At the r2SCAN meta-GGA level, ordered In0.5Al0.5P0.5Sb0.5 (P1, triclinic) shows a cell length a of 4.255 Å, a unit cell dimension b of 7.372 Å and a length of lattice vector c of 14.12 Å. At the DFT (PBEsol) level, CrZrTaC3 (Imm2) shows a cell length a of 3.141 Å, a unit cell dimension b of 4.472 Å and a length of lattice vector c of 9.240 Å. At the r2SCAN meta-GGA level, LaO3Y (P-6m2, hexagonal) shows a cell length a of 6.158 Å and a length of lattice vector c of 3.149 Å. At the r2SCAN meta-GGA level, a titanium-on-tin substitution (Ti_Sn) in Ca2O4Sn (Pbam, orthorhombic) (1 in 4) shows a cell length a of 5.725 Å, a unit cell dimension b of 9.645 Å, a length of lattice vector c of 3.243 Å, an avg. dopant–NN distance (6 neighbors) of 2.018 Å and an atomic volume change ΔΩ/Ω0 of -1.773 %. According to r2SCAN meta-GGA, a niobium-on-zirconium substitution (Nb_Zr) in GePd9Zr2 (P4/mmm, tetragonal) (1 in 4) has a cell length a of 3.959 Å, a length of lattice vector c of 11.85 Å, an avg. dopant–NN distance (12 neighbors) of 2.782 Å and an atomic volume change ΔΩ/Ω0 of -0.719 %. At the r2SCAN meta-GGA level, RhV (P2/m, monoclinic) shows a cell length a of 4.488 Å, a unit cell dimension b of 2.758 Å, a length of lattice vector c of 6.547 Å, a crystallographic density Dx of 9.503 g/cm³, a nearest-neighbor distance averaged over all atoms of 2.535 Å and a lattice angle β of the conventional cell of 95.63 °. According to r2SCAN meta-GGA, an iron-on-indium substitution (Fe_In) in wurtzite InN (1 in 18) has a cell length a of 3.532 Å, a length of lattice vector c of 5.701 Å, an avg. dopant–NN distance (4 neighbors) of 1.999 Å and an atomic volume change ΔΩ/Ω0 of -1.506 %. According to r2SCAN+D3(BJ), an antimony-on-sulfur substitution (Sb_S) (site 1 of 4) in AsAuS4 (P-1, triclinic) (1 in 24) has a cell length a of 5.759 Å, a unit cell dimension b of 6.948 Å, a length of lattice vector c of 8.143 Å, an avg. dopant–NN distance (2 neighbors) of 2.721 Å and an atomic volume change ΔΩ/Ω0 of -1.707 %. At the r2SCAN meta-GGA level, a palladium-on-germanium substitution (Pd_Ge) in wurtzite-derived GeMgN2 (1 in 8) shows a cell length a of 5.553 Å, a unit cell dimension b of 6.633 Å, a length of lattice vector c of 5.185 Å, an avg. dopant–NN distance (4 neighbors) of 2.033 Å and an atomic volume change ΔΩ/Ω0 of 1.728 %. At the r2SCAN meta-GGA level, PbTe3Tl4 (I4/mcm, tetragonal) shows a cell length a of 8.959 Å and a length of lattice vector c of 13.31 Å. In the lab, PbTe3Tl4 (I4/mcm) shows a = 8.856 Å (tetragonal). At the r2SCAN meta-GGA level, Ba2MgP2 (Ibam) shows a cell length a of 7.070 Å, a unit cell dimension b of 13.11 Å and a length of lattice vector c of 6.488 Å. At the r2SCAN meta-GGA level, LaRuNiGa2 (P4/nmm) shows a cell length a of 4.408 Å and a length of lattice vector c of 9.346 Å. At the r2SCAN+rVV10 level, a bromine-on-selenium substitution (Br_Se) (site 2 of 2) in ordered MoS0.25Se0.5Te1.25 (Cm, monoclinic) (1 in 4) shows a cell length a of 28.27 Å, a unit cell dimension b of 3.441 Å, a length of lattice vector c of 5.955 Å, an avg. dopant–NN distance (3 neighbors) of 2.648 Å and an atomic volume change ΔΩ/Ω0 of 0.501 %. At the r2SCAN meta-GGA level, Bi substituting for Ge (site 1 of 3) in Ge5Si7 (P2) (1 in 10) shows a cell length a of 5.591 Å, a unit cell dimension b of 5.593 Å, a length of lattice vector c of 8.787 Å, an avg. dopant–NN distance (4 neighbors) of 2.672 Å and an atomic volume change ΔΩ/Ω0 of 2.684 %. According to r2SCAN meta-GGA, S substituting for Te (3-fold site) in Sb4Te3 (R-3m) (3.7% S) has a cell length a of 4.303 Å, a length of lattice vector c of 43.46 Å, an avg. dopant–NN distance (3 neighbors) of 2.692 Å and an atomic volume change ΔΩ/Ω0 of -0.441 %. At the r2SCAN meta-GGA level, Ni substituting for Cu in LaCu4Ga (F-43m) (1 in 16) shows a cell length a of 7.218 Å, an avg. dopant–NN distance (6 neighbors) of 2.543 Å and an atomic volume change ΔΩ/Ω0 of -0.636 %. At the r2SCAN meta-GGA level, a germanium-on-bismuth substitution (Ge_Bi) (site 2 of 4) in Bi9La2Sr (P4/mmm, tetragonal) (1 in 18) shows a cell length a of 4.992 Å, a length of lattice vector c of 15.01 Å, an avg. dopant–NN distance (12 neighbors) of 3.458 Å and an atomic volume change ΔΩ/Ω0 of -1.540 %. At the HSE06 hybrid DFT level, F4LiMn (P2_1/c, monoclinic) shows a cell length a of 5.444 Å, a unit cell dimension b of 4.658 Å, a length of lattice vector c of 5.743 Å, a crystallographic density Dx of 3.429 g/cm³, a nearest-neighbor distance averaged over all atoms of 1.871 Å and a lattice angle β of the conventional cell of 113.5 °. According to r2SCAN meta-GGA, a germanium-on-aluminum substitution (Ge_Al) (site 4 of 4) in Al9Nb2Ti (Fmmm, orthorhombic) (1 in 27) has a cell length a of 5.418 Å, a unit cell dimension b of 8.560 Å, a length of lattice vector c of 16.25 Å, an avg. dopant–NN distance (12 neighbors) of 2.833 Å and an atomic volume change ΔΩ/Ω0 of -0.234 %. According to r2SCAN meta-GGA, Fe substituting for Pt (site 1 of 2) in a sheet of TiSnPt2Se8 (1 in 6) has a cell length a of 3.697 Å, a unit cell dimension b of 12.56 Å, a distance between the outermost atomic planes of 3.190 Å, an avg. dopant–NN distance (6 neighbors) of 2.444 Å and a relative change in area per atom of -0.402 %. According to r2SCAN meta-GGA, Mo substituting for Pt in fluorite-type PtAl2 (Fm-3m) (1 in 16) has a cell length a of 5.914 Å, an avg. dopant–NN distance (8 neighbors) of 2.602 Å and an atomic volume change ΔΩ/Ω0 of 0.500 %. According to r2SCAN meta-GGA, a zinc-on-gallium substitution (Zn_Ga) in GaO2Tl (C2/m, monoclinic) (1 in 6) has a cell length a of 10.44 Å, a unit cell dimension b of 3.485 Å, a length of lattice vector c of 7.611 Å, an avg. dopant–NN distance (5 neighbors) of 2.050 Å and an atomic volume change ΔΩ/Ω0 of -6.571 %. According to r2SCAN meta-GGA, a sulfur-on-oxygen substitution (S_O) (2-fold site) in CdO6PtRh2 (Cmmm, orthorhombic) (1 in 24) has a cell length a of 7.277 Å, a unit cell dimension b of 10.32 Å, a length of lattice vector c of 3.112 Å, an avg. dopant–NN distance (2 neighbors) of 2.175 Å and an atomic volume change ΔΩ/Ω0 of 2.288 %. According to r2SCAN meta-GGA, a calcium-on-barium substitution (Ca_Ba) in AuBa2 (I4/mmm, tetragonal) (1 in 18) has a cell length a of 4.039 Å, a length of lattice vector c of 15.16 Å, an avg. dopant–NN distance (9 neighbors) of 3.609 Å and an atomic volume change ΔΩ/Ω0 of -1.732 %. At the HSE06 hybrid DFT level, MgZn2SSe2 (Cm) shows a cell length a of 13.36 Å, a unit cell dimension b of 4.012 Å, a length of lattice vector c of 5.694 Å, a crystallographic density Dx of 4.146 g/cm³, a nearest-neighbor distance averaged over all atoms of 2.413 Å and an average distance from Mg to its 4 nearest neighbors of 2.530 Å. According to r2SCAN meta-GGA, a germanium-on-lead substitution (Ge_Pb) in pyrite-type O2Pb (1 in 16) has a cell length a of 5.322 Å, an avg. dopant–NN distance (6 neighbors) of 1.942 Å and an atomic volume change ΔΩ/Ω0 of -2.469 %. According to r2SCAN meta-GGA, a selenium-on-phosphorus substitution (Se_P) (3-fold site) in NiPV (P-62m, hexagonal) (1 in 9) has a cell length a of 5.824 Å, a length of lattice vector c of 3.560 Å, an avg. dopant–NN distance (3 neighbors) of 2.270 Å and an atomic volume change ΔΩ/Ω0 of 1.438 %. According to r2SCAN meta-GGA, Cu3Au-type GeMn3 has a cell length a of 3.785 Å. Measurements on it find a = 3.802 Å (powder, X-ray Rietveld refinement). According to HSE06 hybrid DFT, AgK2S4V (Fddd, orthorhombic) has a cell length a of 5.844 Å, a unit cell dimension b of 13.17 Å, a length of lattice vector c of 22.48 Å, a crystallographic density Dx of 2.804 g/cm³, a nearest-neighbor distance averaged over all atoms of 2.486 Å and a shortest interatomic distance d_min of 2.154 Å. Measurements on it find a = 5.807, b = 12.939, c = 22.296 Å (diffraction, on the paper's own axes). At the r2SCAN+rVV10 level, PdTe (R-3m, rhombohedral) shows a cell length a of 4.007 Å and a length of lattice vector c of 19.55 Å. According to DFT (PBEsol), hexagonal GaInO3 has a cell length a of 3.329 Å and a length of lattice vector c of 12.06 Å. Measurements on it find a = 3.31, c = 12.039 Å (database record of J. Inorg. Nucl. Chem. 30). At the r2SCAN meta-GGA level, an aluminum-on-zinc substitution (Al_Zn) in CuNiTaZn (F-43m, cubic) (1 in 8) shows a cell length a of 5.949 Å, an avg. dopant–NN distance (8 neighbors) of 2.558 Å and an atomic volume change ΔΩ/Ω0 of 0.220 %.